## L12 scandium trialuminide
vdW-DF2 results
bulk modulus: 77 GPa
lab value: bulk modulus 91.5 GPa (L12 ordered cubic, 298 K)